Simulation summary

Calculations on a neutral Ba vacancy in BaMgS2O8 [R-3] (48-atom cell) with DD-PBE0 yield a calculated largest eigenvalue gap in the neighborhood of the Fermi level of 8.365 eV, a total spin magnetic moment of the cell of 2 μ_B and a maximum spin magnetic moment on a single atom of 0.143 μ_B.
Calculations on Br substituting for F in Rb2PbZnF6 [Fm-3m] (1 in 24) with r²SCAN yield a calculated largest eigenvalue gap in the neighborhood of the Fermi level of 4.053 eV and a calculated energy separation between the highest filled and lowest empty states of 4.053 eV.
Calculations on a neutral Te-on-S antisite (Te_S) (site 1 of 2) in Pb₈S₄Se₃Te [P1̄] (32 atoms/cell) with SCAN+rVV10 yield a calculated largest eigenvalue gap in the neighborhood of the Fermi level of 0.547 eV and a calculated energy separation between the highest filled and lowest empty states of 0.547 eV.
With r²SCAN, we obtain for a Cl dopant on a Se site (Cl_Se) in scandium silver selenide (ScAgSe₂) [P4̄2₁m] (1 out of 16) (remark: doubtful: the moment doesn't fit the electron count, so bands are partly filled on this k-mesh) a calculated largest eigenvalue gap in the neighborhood of the Fermi level of 0.819 eV and a calculated energy separation between the highest filled and lowest empty states of 0.000 eV.
Calculations on Be substituting for Al (next to 2 As and 2 Sb) in InAl4As3Sb2 [C2] (1 in 12) with PBEsol yield a calculated largest eigenvalue gap in the neighborhood of the Fermi level of 1.071 eV and a calculated energy separation between the highest filled and lowest empty states of 0.000 eV.
With r²SCAN, we obtain for Hf substituting for Sc in MgScNO [P4/mmm] (1 in 8) a calculated largest eigenvalue gap in the neighborhood of the Fermi level of 1.273 eV and a calculated energy separation between the highest filled and lowest empty states of 0.000 eV.
Calculations on a H dopant on an O site (H_O) in strontium iridium oxide (Sr₄IrO₆) [R3̄c] (1 out of 24) with HSE06 yield a calculated largest eigenvalue gap in the neighborhood of the Fermi level of 1.724 eV, a calculated energy separation between the highest filled and lowest empty states of 1.337 eV, a total spin magnetic moment of the cell of 3 μ_B and a maximum spin magnetic moment on a single atom of 0.579 μ_B.
With HSE06, we obtain for Nb4Rh5As5 [C2] a calculated largest eigenvalue gap in the neighborhood of the Fermi level of 1.474 eV and a calculated energy separation between the highest filled and lowest empty states of 1.474 eV.
Calculations on the neutral Br vacancy (V_Br) in thallium palladium bromide (Tl₂PdBr₄) [P4/mmm] (28 atoms/cell) with DSH (remark: doubtful) yield a calculated largest eigenvalue gap in the neighborhood of the Fermi level of 2.780 eV.
Calculations on the neutral Te vacancy (V_Te) in SrLaAgS₂Te [Cmcm] (36 atoms/cell) with PBEsol yield a calculated largest eigenvalue gap in the neighborhood of the Fermi level of 0.920 eV and a calculated energy separation between the highest filled and lowest empty states of 0.920 eV.
With LDA, we obtain for the neutral Ni vacancy (V_Ni) in cesium nickel bromide (CsNiBr₃) [P6₃/mmc] (30 atoms/cell) a calculated largest eigenvalue gap in the neighborhood of the Fermi level of 0.366 eV and a calculated energy separation between the highest filled and lowest empty states of 0.000 eV.
Calculations on chalcopyrite BeSiP₂ with HSE06 yield a calculated largest eigenvalue gap in the neighborhood of the Fermi level of 1.885 eV and a calculated energy separation between the highest filled and lowest empty states of 1.885 eV.
Calculations on ordered Cd₀.₅Zn₀.₅O [Pna2₁] with HSE06 yield a calculated largest eigenvalue gap in the neighborhood of the Fermi level of 1.621 eV and a calculated energy separation between the highest filled and lowest empty states of 1.621 eV.
With HSE06, we obtain for the neutral Na vacancy (V_Na) in Na₃PoF [Pm3̄m] (40 atoms/cell) a calculated largest eigenvalue gap in the neighborhood of the Fermi level of 2.172 eV and a calculated energy separation between the highest filled and lowest empty states of 0.000 eV.
With vdW-DF3-opt1, we obtain for a Sb dopant on a Ge site (Sb_Ge) in HfTi₂GeO₈ [Pmm2] (1 out of 4) a calculated largest eigenvalue gap in the neighborhood of the Fermi level of 2.270 eV and a calculated energy separation between the highest filled and lowest empty states of 0.000 eV.
With SOGGA11, we obtain for barium lanthanum niobium oxide (Ba₂LaNbO₆) [C2/m] a calculated largest eigenvalue gap in the neighborhood of the Fermi level of 3.292 eV and a calculated energy separation between the highest filled and lowest empty states of 3.292 eV.
With GW (G0W0 from r2SCAN), we obtain for BiTeO3I [P21/c] a calculated largest eigenvalue gap in the neighborhood of the Fermi level of 4.082 eV and a calculated energy separation between the highest filled and lowest empty states of 4.082 eV.
In the lab, MgGeO3 (Pbca) shows an optical gap of 5.68 eV (polycrystal, 295 K, diffuse reflectance). Calculations on post-perovskite MgGeO₃ [Cmcm] with DSH yield a calculated largest eigenvalue gap in the neighborhood of the Fermi level of 6.035 eV and a calculated energy separation between the highest filled and lowest empty states of 6.035 eV.
With LDA, we obtain for a Sc dopant on a Sn site (Sc_Sn) in stannite Cu₂ZnSnS₄ (1 out of 5) a calculated largest eigenvalue gap in the neighborhood of the Fermi level of 0.290 eV and a calculated energy separation between the highest filled and lowest empty states of 0.000 eV.
Calculations on the neutral Bi vacancy (V_Bi) in a sheet of calcium bismuth sulfide (CaBi₂S₄) (28 atoms/cell) with HISS yield a calculated largest eigenvalue gap in the neighborhood of the Fermi level of 1.769 eV, a calculated energy separation between the highest filled and lowest empty states of 1.769 eV, a total spin magnetic moment of the cell of 1 μ_B and a maximum spin magnetic moment on a single atom of 0.328 μ_B.
With DD-r2SCANH, we obtain for strontium tungsten oxide (SrWO₄) [C2/c] a calculated largest eigenvalue gap in the neighborhood of the Fermi level of 7.593 eV and a calculated energy separation between the highest filled and lowest empty states of 7.593 eV.
With N12, we obtain for the neutral Si vacancy (V_Si) (site 1 of 2) in BaSr₂Mn₂Si₄O₁₄ [C2] (46 atoms/cell) a calculated largest eigenvalue gap in the neighborhood of the Fermi level of 0.502 eV and a calculated energy separation between the highest filled and lowest empty states of 0.502 eV.
In experiments on undoped MoTe2 (2H, P63/mmc), the band gap is 1.0 eV. With HSE06, we obtain for Al substituting for Mo in 2H-MoTe2 [P63/mmc] (1 in 8) (remark: doubtful: the run may have ended in a false, metastable or unconverged electronic or spin state) a calculated largest eigenvalue gap in the neighborhood of the Fermi level of 0.408 eV, a calculated energy separation between the highest filled and lowest empty states of 0.000 eV, a total spin magnetic moment of the cell of 1 μ_B and a maximum spin magnetic moment on a single atom of 0.298 μ_B.
Calculations on In2Ga3Al3N8 [R3m] with r²SCAN yield a calculated largest eigenvalue gap in the neighborhood of the Fermi level of 2.036 eV and a calculated energy separation between the highest filled and lowest empty states of 2.036 eV.
Calculations on Rb2ZrBr6 [I4/m] with HISS yield a calculated largest eigenvalue gap in the neighborhood of the Fermi level of 4.419 eV and a calculated energy separation between the highest filled and lowest empty states of 4.419 eV.
As measured, ScVO4 (I41/amd) has an optical gap of 3.49 eV (77 K, lowest band of the luminescence excitation spectrum). Calculations on scheelite-type ScVO₄ with PBEsol yield a calculated largest eigenvalue gap in the neighborhood of the Fermi level of 2.396 eV and a calculated energy separation between the highest filled and lowest empty states of 2.396 eV.
With r2SCAN0, we obtain for Nb₂Si₂₅C₂₇ [R3m] (well-separated dopants) (remark: doubtful: the moment doesn't fit the electron count, so bands are partly filled on this k-mesh) a calculated largest eigenvalue gap in the neighborhood of the Fermi level of 2.632 eV, a calculated energy separation between the highest filled and lowest empty states of 0.000 eV, a total spin magnetic moment of the cell of 1.25 μ_B and a maximum spin magnetic moment on a single atom of 0.475 μ_B.
In experiments on undoped Lu2Si2O7 (C2/m), the optical gap is 7.15 eV (10 K, exciton peak in synchrotron VUV luminescence excitation). Calculations on an Ir dopant on a Lu site (Ir_Lu) in C-type Lu₂Si₂O₇ (1 out of 6) with HSE06 yield a calculated largest eigenvalue gap in the neighborhood of the Fermi level of 4.401 eV and a calculated energy separation between the highest filled and lowest empty states of 4.401 eV.
Calculations on TlGeVCl6 [P312] with LC-ωPBE (remark: doubtful: the run may have ended in a false, metastable or unconverged electronic or spin state) yield a calculated largest eigenvalue gap in the neighborhood of the Fermi level of 4.426 eV, a calculated energy separation between the highest filled and lowest empty states of 4.426 eV and a maximum spin magnetic moment on a single atom of 2.393 μ_B.
Calculations on calcium titanate-type MgAl₂O₄ with r2SCAN-L yield a calculated largest eigenvalue gap in the neighborhood of the Fermi level of 5.763 eV and a calculated energy separation between the highest filled and lowest empty states of 5.763 eV.
Measurements on GaP0.5As0.5 (alloy, F-43m) find a band gap of 2.0 eV (300 K). With PBEsol+D3, we obtain for ordered GaP₀.₅As₀.₅ [P2₁/m] a calculated largest eigenvalue gap in the neighborhood of the Fermi level of 0.365 eV and a calculated energy separation between the highest filled and lowest empty states of 0.365 eV.
Measurements on Zn0.75Mg0.25S (alloy, P63mc) find a band gap of 3.95 eV (film, 300 K, optical transmission). With HSE06, we obtain for Cl substituting for S in MgZn3S4 [I-42m] (1 in 16) (remark: doubtful) a calculated largest eigenvalue gap in the neighborhood of the Fermi level of 3.377 eV.